{"formula": "ordered Zn0.5Hg0.5S", "sg": "P3m1", "xc": "DFT-LDA", "remark": "doubtful: the gap is so narrow that the bands may be inverted", "hole effective mass mh* harmonically averaged over directions [mₑ]": 0.125}
{"formula": "Hf2ZrSiO8", "sg": "C222", "case": "at the lattice parameters of Hf2ZrTiO8", "xc": "LAK", "remark": "doubtful", "hole effective mass mh* harmonically averaged over directions [mₑ]": 3.757}
{"formula": "NdMn2AlSn", "sg": "P4/nmm", "xc": "DFT (PBE)", "mean atomic volume [Å³ per atom]": 21}
{"formula": "WMo2", "sg": "Fmmm", "case": "+1.5% uniaxial strain along [001]", "xc": "EAM (force field)", "mean atomic volume [Å³ per atom]": 16}
{"formula": "WNiAl2", "sg": "Fm-3m", "xc": "MACE-MPA-0 (machine-learned potential)", "bulk modulus B0 [GPa]": 185}
{"formula": "SnBrI", "case": "sheet, at the lattice parameters of PbBrI", "xc": "GLLB-SC", "calculated minimum direct band gap [eV]": 3.998}
{"formula": "PbZnTe2", "sg": "P-4m2", "case": "on the lattice of CdZnTe2", "xc": "DFT (PBEsol)", "remark": "without LO-TO splitting", "highest Γ-point phonon frequency [cm-1]": 225}
{"formula": "EuPd2Ge2", "sg": "P4/nmm", "case": "biaxially strained by +1.5% in the (110) plane", "xc": "DFT (PBE)", "out-of-plane strain normal to (110) [%]": -1.895}
{"formula": "Br2Cl3F3", "sg": "Cm", "xc": "r2SCAN+D4", "calculated minimum direct band gap [eV]": 1.847}
{"formula": "Au2GaBSi2", "sg": "P-6m2", "xc": "DFT (PBEsol)", "DOS near EF (about ±0.2 eV) [states/eV per atom]": 0.236}
{"formula": "cubic barium zirconium oxide", "sg": "Pm-3m", "xc": "DFT (PBE)", "mean atomic volume [Å³ per atom]": 15, "experiment": "volume = 14.73 Å³/atom (diffraction)"}
{"formula": "SnSi3CGe3", "sg": "Cm", "xc": "GFN1-xTB (tight binding)", "mean atomic volume [Å³ per atom]": 20}